Within HSE06, the ordered Cd0.75Zn0.25S0.75Te0.25(11-20) surface (#160) (8.3 Å film) is found to have an ionization energy of 6.7 eV.
Sc4TiO4Se4 (C2/m) was studied in r2SCAN, where its shortest interatomic distance equals 1.928 Å.
Ag4TaVP2O12 (Cm) was studied in PBEsol, where its density equals 5.967 g/cm^3, its mean distance to the closest neighbouring atom equals 1.743 Å, its cell parameter a equals 12.83 Å, its cell length b equals 6.380 Å, its c-axis length equals 6.246 Å and its lattice parameter β (conventional cell) equals 92.95 °.
Within SevenNet-l3i5 (machine-learned potential), a neutral Br interstitial in YbBi2O4Br (P4/mmm) (32-atom cell, from the pure elements) (remark: doubtful: the result may have an error that comes from the set-up or the analysis) is found to have a formation enthalpy of 2.3 eV.
Tungsten substituting for tantalum (W_Ta) in 1:2 ordered perovskite Ba3CaTa2O9 (1 in 6) was studied in HSE06, where its cell parameter a equals 5.904 Å, its c-axis length equals 7.265 Å, its mean dopant-site bond length (CN = 6) equals 1.989 Å and its relative change in mean atomic volume equals -0.332 %.
Within r2SCAN+SOC, the (100) surface of Au5BiS4 (P-1) (8.1 Å film) (remark: doubtful: it includes the strain energy of another functional's geometry) is found to have a surface formation energy of 0.2 J/m².
Within BEEF-vdW, Ni4Cu (I4/m) (remark: doubtful: it includes the strain energy of another functional's geometry) is found to have an enthalpy of formation of 0.1 eV per atom.
Cadmium substituting for gallium (Cd_Ga) in NiGaF6 (#148) (1 in 4) was studied in optB88-vdW (remark: doubtful: it includes the strain energy of another functional's geometry), where its substitution energy equals 3.0 eV.
Oxygen substituting for nitrogen (O_N) (site 2 of 4) in Zr2Ti4NbN7 (#166) (4.76% O) was studied in r2SCAN, where its DOS near E_F (about ±0.4 eV) equals 0.390 states/eV per atom.
AgBiSF2 (#63) was studied in HSE06, where its calculated minimum direct energy gap equals 3.820 eV.
Within EV93, the (010) surface of Ca2AlGeAs (P21/m) (12.7 Å film) is found to have an electron affinity (EA) of 2.8 eV.
Fluorine substituting for oxygen (F_O) (site 2 of 3) in Ba2Ir3O8 (#12) (1 in 16) was studied in r2SCAN+D3(BJ)-ATM, where its substitution energy equals -0.8 eV.
Hafnium substituting for vanadium (Hf_V) in A15 V3Co (1 in 24) was studied in SevenNet-0 (machine-learned potential), where its substitution energy equals 1.0 eV.
Within EAM (force field), the AgCu4(110) surface (#139) (7.5 Å film) is found to have a surface formation energy of 1.2 J/m².
The (10-10) surface of Ca3PdGa3Ge2 (P-62m) (17.9 Å film) was studied in MS-PBEl, where its work function φ equals 2.9 eV.
Within HSE06, the ordered In0.5Al0.5P0.5As0.5(010) surface (#25) (10.2 Å film) is found to have an ionization energy of 5.5 eV.
the Ti2CoGa(110) surface (#123) (9.8 Å film) was studied in v2-sregTM, where its DOS near E_F (about ±0.2 eV) equals 1.020 states/eV per atom.
When Fe (Im-3m) is measured, the volume is 11.77 Å³/atom (300 K, diffraction). Within rMS-RPBEl, Fe (#225) (remark: doubtful) is found to have an average volume per atom of 12 Å3/atom.
A neutral Ru vacancy in a sheet of RuS (36-atom cell) was studied in r2SCAN, where its DOS near E_F (about ±0.4 eV) equals 0.310 states/eV per atom.
Within PBEsol, YNbSe4 (#88) (remark: doubtful: the cell is unstable against strain in DFT) is found to have a C11 of 87.58 GPa, a C12 of 62.70 GPa, a C13 of 42.42 GPa, a C33 of 75.82 GPa and a C44 of -1.42 GPa.
Within LDA, the (11-20) surface of MgBeZnTe3 (P3m1) (10.6 Å film) is found to have an electron affinity (EA) of 3.6 eV.
Within rVV10, lead substituting for phosphorus (Pb_P) (next to 3 P) in P2Se (#11) (1 in 16) is found to have a substitution energy of 0.5 eV.
Within r2SCAN, manganese substituting for aluminum (Mn_Al) in β-CoAl (3.12% Mn) is found to have a DOS near E_F (about ±0.4 eV) of 0.342 states/eV per atom, a spin polarization near E_F of 17.42 %, a net spin magnetization integrated over the cell of 6.411 μ_B and a maximum spin magnetic moment on a single atom of 3.456 μ_B.
A slab cut parallel to the (010) plane of AgOF (about 10 Å thick (on the ordered crystal's own axes), with Au for the outermost Ag) was studied in MGGAC, where its ionization energy equals 6.2 eV.
the MgSi2O5(001) surface (#63) (19.2 Å film) was studied in PBEsol, where its electron affinity (EA) equals 4.0 eV.
Within r2SCANh, bromine substituting for fluorine (Br_F) (6-fold site) in CsNa2F3 (#71) (1 in 15) is found to have a calculated maximum bandgap in the neighbourhood of the Fermi energy of 6.531 eV and a calculated electronic gap between occupied and empty levels of 6.531 eV.
the La2Pd6Zn(0001) surface (#164) (11.7 Å film) was studied in r2SCAN+SOC, where its surface formation energy equals 1.0 J/m².
A neutral missing nitrogen atom (v_N) (site 1 of 3) in GaAl5N3As3 (#1) (24-atom cell, from the pure elements) was studied in SCAN+rVV10 (remark: doubtful: it includes the strain energy of another functional's geometry), where its formation enthalpy equals 2.9 eV.
Within MACE-MPA-0 (machine-learned potential), a neutral missing gold atom (v_Au) in NaAuO2 (#11) (32-atom cell, from the pure elements) is found to have a formation enthalpy of 2.5 eV.
the Ag2Cu7(11-20) surface (#162) (4.6 Å film) was studied in BEEF-vdW (remark: doubtful: it includes the strain energy of another functional's geometry), where its surface formation energy equals 1.2 J/m².
A neutral missing silicon atom (v_Si) (site 8 of 9) in SnGe4Si9 (#160) (42-atom cell) was studied in PBEsol, where its DOS near E_F (about ±0.4 eV) equals 0.137 states/eV per atom.
Neutral antisite hafnium on the copper sublattice (Hf_Cu) in Hf4CuZn (#124) (24-atom cell) was studied in r2SCAN+D3(BJ), where its DOS near E_F (about ±0.4 eV) equals 0.912 states/eV per atom.